First-principles data

Q: What does GGA-PBE give for monoclinic Ga₂O₃ (100) (12.1 Å film)?
A: The electron affinity is 5.00 eV.
As measured, it has an electron affinity of 4 eV (single crystal, (100) face, photoemission spectroscopy).

Q: What does PBE+D3(BJ) give for iodine incorporated on the tellurium sublattice in trigonal C₂As₂Te (P3̄m1, No. 164) (1 in 7) (remark: doubtful)?
A: The substitution energy is 0.56 eV.

Q: What does GGA-PBEsol give for bismuth incorporated on the selenium sublattice (6-fold site) in a sheet of Sb₄SSe₂Te₃ (1 in 4) (remark: doubtful)?
A: The net spin moment of the cell is 0.301 μB and the largest spin moment on one atom is 0.033 μB.

Q: What does PBE+D3 give for a freestanding sheet of rhombohedral SnPbI₆ (R3, No. 146) (1 layer)?
A: The ionization potential is 6.11 eV.

Task: estimate the LAK result for monoclinic Sn₂GeC₃N₈ (Pm, No. 6) (remark: doubtful).
Answer: hole mass (harmonic mean over directions) 1.738 m_e

Q: What does optB88-vdW give for CaCu5-type Ni₅La?
A: The volume is 14.3 Å³ per atom.
Measurements on it find a volume of 14.46 Å³/atom (diffraction).

Q: What does GGA-PBEsol give for TaWGeSi3 (Amm2)?
A: The density of states within about 0.2 eV of the Fermi level is 0.245 states/eV per atom.

Task: estimate the r²SCAN result for a neutral silicon-on-nickel antisite defect in orthorhombic NiSi (Pmmn, No. 59) (32-atom cell).
Answer: density of states within about 0.4 eV of the Fermi level 0.343 states/eV per atom

Task: estimate the LDA result for neutral interstitial oxygen in trigonal Al₅Ga₃As₈ (P3m1, No. 156) (48-atom cell, from the pure elements) (remark: doubtful: it includes the strain energy of another functional's geometry).
Answer: defect formation energy -2.00 eV

Q: What does GGA-PBEsol give for rhombohedral AlY₃N₄ (112̄0) (R3̄m, No. 166) (6.7 Å film)?
A: The surface energy is 1.86 J/m².

Task: estimate the PBE+D3(BJ) result for monoclinic VAlSe₂Te₂ (Pm, No. 6).
Answer: mean spacing of the layers 5.928 Å

Task: estimate the HSE06@PBE result for the (010) surface of BaSeO3 (P21/m) (11.3 Å film).
Answer: ionization potential 7.13 eV

Q: What does GGA-PBE give for a neutral vacancy on the tantalum sublattice (site 1 of 2) in rhombohedral NbTa₃C₄ (R3̄m, No. 166) (32-atom cell)?
A: The mean outward shift of the defect site's first shell of neighbours is 0.045 Å and the largest shift of a host atom is 0.086 Å.

Task: estimate the LDA result for neutral interstitial hydrogen in w-BN (under +2.4% of biaxial strain in the (0001) plane, 48-atom cell).
Answer: net spin moment of the cell 1 μB and largest spin moment on one atom 0.317 μB

Q: What does LDA give for tetragonal VLaO₄ (I4₁/amd, No. 141)?
A: The computed widest gap near the Fermi level is 2.898 eV and the computed gap between filled and empty levels is 2.898 eV.
Experiment gives VLaO4 (P21/c) an optical gap of 3.4 eV (roughly, from a Tauc plot that assumes an indirect gap, at room temperature, by diffuse reflectance, on a polycrystal).

Q: What does LDA give for α-SnSe (Pnma)?
A: The computed smallest direct gap is 0.625 eV.
As measured, it has a smallest direct gap of 1.2 eV (orthorhombic, 300 K).

Task: estimate the MACE-MPA-0 (machine-learned potential) result for monoclinic MoWSi₄ (100) (C2/m, No. 12) (3.9 Å film).
Answer: surface energy 2.16 J/m²

Task: estimate the PBE0@PBE result for InGaAlP3 (P3m1).
Answer: computed smallest direct gap 2.459 eV

Task: estimate the PBE+D3(BJ) result for trigonal GaIn₂Te₄ (P3m1, No. 156).
Answer: energy of formation -0.20 eV per atom

Q: What does SevenNet-l3i5+D3(BJ) (machine-learned potential) give for monoclinic GaIn₅Sb₆ (Cm, No. 8)?
A: The bulk modulus is 40 GPa.

Task: estimate the r²SCAN result for L12 Au₃Pd.
Answer: density 17.20 g/cm³, mean distance to the nearest neighbour 2.877 Å, lattice constant a 4.068 Å, mean distance from Au to its 12 nearest neighbours 2.877 Å and mean distance from Pd to its 12 nearest neighbours 2.877 Å

Q: What does GGA-PBEsol give for orthorhombic GaInS₂ (Pmn2₁, No. 31)?
A: The lattice constant a is 3.773 Å, the lattice constant b is 4.464 Å, the lattice constant c is 10.14 Å, the density is 4.835 g/cm³, the mean distance to the nearest neighbour is 2.383 Å and the shortest distance between two atoms is 2.310 Å.

Q: What does LDA give for orthorhombic AlZnScO₄ (Imma, No. 74)?
A: The computed widest gap near the Fermi level is 3.514 eV and the computed gap between filled and empty levels is 3.514 eV.

Task: estimate the SevenNet-l3i5+D3(BJ) (machine-learned potential) result for monoclinic Sn₆Hf₂PS₁₅ (Cm, No. 8) (close pair).
Answer: interaction energy of the pair (negative for attraction) -0.272 eV

Task: estimate the PBE+D3(BJ) result for a neutral mercury-on-magnesium antisite defect (5-fold site) in hexagonal Hg₃Mg₅ (P6₃/mcm, No. 193) (32-atom cell, Mg-rich) (remark: doubtful: it includes the strain energy of another functional's geometry).
Answer: defect formation energy 0.86 eV

Task: estimate the GGA-PBE result for tetragonal SnIn (P4/mmm, No. 123).
Answer: density of states within about 0.2 eV of the Fermi level 0.502 states/eV per atom and mean Fermi velocity 10.85 10⁵ m/s

Task: estimate the GGA-PBEsol result for trigonal AlBN₂ (112̄0) (P3m1, No. 156) (4.3 Å film).
Answer: electron affinity 3.14 eV

Q: What does GGA-PBE give for rhombohedral Al₃Ga₂As₄Sb (112̄0) (R3m, No. 160) (8.3 Å film)?
A: The mean distance to the nearest neighbour is 2.492 Å, the distance between the film's outermost nuclei is 7.354 Å and the shortest distance between two atoms is 2.458 Å.

Task: estimate the RPBE result for trigonal ZnBeSe₂ (112̄0) (P3m1, No. 156) (5.8 Å film) (remark: doubtful: it includes the strain energy of another functional's geometry).
Answer: surface energy 0.30 J/m²

Task: estimate the GGA-PBEsol result for hexagonal ZrN (P6₃/mmc, No. 194).
Answer: energy of formation -1.60 eV per atom
Experiment gives ZrN (Fm-3m) a formation enthalpy of -87 kcal/mol (298 K).

Task: estimate the revPBE result for orthorhombic Al₂BaSi₂ (010) (Pnma, No. 62) (8.5 Å film) (remark: doubtful: it includes the strain energy of another functional's geometry).
Answer: surface energy 0.75 J/m²

Task: estimate the rSCAN result for a neutral Mg vacancy in wurtzite MgTe (P63mc) (36-atom cell).
Answer: net spin moment of the cell 2 μB and largest spin moment on one atom 0.222 μB